Calculated properties

silver metasilicate [P212121, No. 19] by r²SCAN → density 6.04 g/cm³, energy above competing phases 32 meV/atom, cohesive energy 4.71 eV/atom; vs experimental value: Ag2SiO3 (orthorhombic, P212121): density = 6070 kg/m³
OsBeGe [Fdd2, No. 43], (111) slab by r²SCAN (remark: may be polar) → surface energy 2.17 J/m²
Sc2TeS [P63/mmc], spin-orbit: if heavy by the bands' velocities (r2SCAN, with PBEsol's spin-orbit correction) → plasma energy in r2SCAN, with any correction for spin-orbit coupling 2.09 eV
ZnBe2Te3 [Imm2, No. 44], (312) slab by r²SCAN → surface energy 0.39 J/m²
Fe3Ni [Pm-3n, No. 223], (111) slab by r²SCAN → surface energy 2.35 J/m²
calcium carbide [Pa-3, No. 205], temperature: 600, bands: hse06, doping: 21 by Boltzmann transport at a constant relaxation time (r2SCAN's bands fitted to HSE06's, with spin-orbit coupling) → Seebeck coefficient with 10²¹ holes per cm³ at 600 K from the bands alone 265 μV/K, conductivity mass with 10²¹ holes per cm³ at 600 K 3.31 mₑ, complexity factor with 10²¹ holes per cm³ at 600 K 3.9, peak power factor with holes at 600 K for 10 fs 59.7 μW/(cm K²), peak power factor with holes at 600 K for 10 fs along the best axis 59.7 μW/(cm K²), ratio of the best axis's peak power factor with holes at 600 K to the worst axis's at that doping 1.0
CsNaFe4As4 [P4/mmm, No. 123] by r²SCAN → formation energy -0.32 eV per atom
ScMo(BO3)2 [R-3, No. 148] by r2SCAN+U → density 4.25 g/cm³, energy above competing phases 0 meV/atom
MgZnTe2 [P3m1, No. 156] by HSE → calculated band gap 1.71 eV
Cu2ZnGeTe4 [Pc, No. 7] by HSE → calculated least direct gap 0.90 eV
NbTe3I [C2/c, No. 15], temperature: 600, bands: hse06, doping: 19 by Boltzmann transport at a constant relaxation time (r2SCAN's bands fitted to HSE06's, with spin-orbit coupling) → Seebeck coefficient with 10¹⁹ electrons per cm³ at 600 K from the bands alone -452 μV/K, conductivity mass with 10¹⁹ electrons per cm³ at 600 K 1.36 mₑ, complexity factor with 10¹⁹ electrons per cm³ at 600 K 1.4, peak power factor with electrons at 600 K for 10 fs 15.0 μW/(cm K²), peak power factor with electrons at 600 K for 10 fs along the best axis 34.9 μW/(cm K²), ratio of the best axis's peak power factor with electrons at 600 K to the worst axis's at that doping 6.9
Ho6IrO12 [R-3, No. 148] by r²SCAN → volume 13.2 Å³ per atom
Rb4LiSn8TeBr19 [P2, No. 3] by HSEsol → formation energy -1.09 eV per atom
orthorhombic-I ZrO2 [Pbca], (121) surface by r²SCAN → ionization energy 7.05 eV
GaAlSb2 [P-4m2] by r²SCAN → bulk modulus 55 GPa
Na8Pd4TeS7 [Cm, No. 8] by HSE → calculated band gap 0.88 eV
CsCuO [I41/acd, No. 142] by r2SCAN+U → volume 24.0 Å³ per atom; vs experimental value: CsCuO (Ama2): volume = 25.60 Å³/atom (diffraction)
Zr2TiO6 [P42/mnm] by HSE → formation energy -3.40 eV per atom
Nb4As3Se [P-6m2, No. 187], (10-14) slab by GGA-PBEsol → surface energy 1.88 J/m²
ZnAlAsSe [R3m, No. 160], temperature: 300 by r2SCAN+rVV10 → lattice thermal conductivity along c at 300 K by the Boltzmann equation in r2SCAN 16.93 W/(m K)
Al3CrZr24N32 [Pm-3m, No. 221] by r²SCAN (remark: the magnetic order is undecided) → largest atomic moment 2.38 μB, magnetisation 0.05 T, size of the spin polarisation at Fermi level 2 %
HgZnGeS4 [I-4], (100) surface by r2SCAN+rVV10 → surface energy 0.46 J/m²
Y2Sc4Si6O21 [C2, No. 5] by derived from first-order quasi-harmonic phonons in HSE06 (with r2SCAN's k-mesh correction) → thermoelastic relaxation strength at 300 K by HSE06 1.69 parts per thousand
ZnSn2Br6 [Cm, No. 8] by r²SCAN → density 3.99 g/cm³, energy above competing phases 40 meV/atom, cohesive energy 2.64 eV/atom
Ba6SrTh(BO3)6 [R-3], temperature: 300 by r²SCAN → lattice thermal conductivity in its best direction at 300 K by the Boltzmann equation in r2SCAN 0.93 W/(m K), mean lattice thermal conductivity with one isotope of each element at 300 K by the Boltzmann equation in r2SCAN 0.81 W/(m K), share of the heat-carrying phonons' scattering that is by four-phonon collisions at 300 K by the Boltzmann equation in r2SCAN 21.6 %, free path beyond which half of the heat is carried at 300 K by the Boltzmann equation in r2SCAN 7.6 nm, lattice thermal conductivity along a at 300 K by the Boltzmann equation in r2SCAN 0.75 W/(m K), lattice thermal conductivity along b at 300 K by the Boltzmann equation in r2SCAN 0.75 W/(m K)
W2Be2C3 [P63/mmc] by HSE → volume 8.6 Å³ per atom
Ga3Ir4As3Se6 [R3, No. 146], ISPIN = 1 by r2SCAN+rVV10 → density 8.77 g/cm³, cohesive energy 4.52 eV/atom
Cu2Pa4O11 [C2/c, No. 15], (100) slab by r2SCAN+U → surface energy 0.89 J/m²
CdI2-type silicon disulfide, gap: HSE06, wavelength: 589, thickness: 500 by r2SCAN with independent particles and HSE06's gap, at 589 nm → refractive index at 589 nm, if that lies below the direct gap 2.74, birefringence at 589 nm, if that lies below the direct gap 0.249
AgZn3 [P-6m2, No. 187] by r²SCAN → density 8.42 g/cm³, energy above competing phases 19 meV/atom, cohesive energy 1.84 eV/atom, states at Fermi level 0.23 per eV per atom
AgMn2InSe4 [I-4, No. 82] by r2SCAN+rVV10 → magnetic moment 0.00 μB per atom
KTaSb2O6 [Pa-3, No. 205] by r2SCAN+U → bulk modulus 80 GPa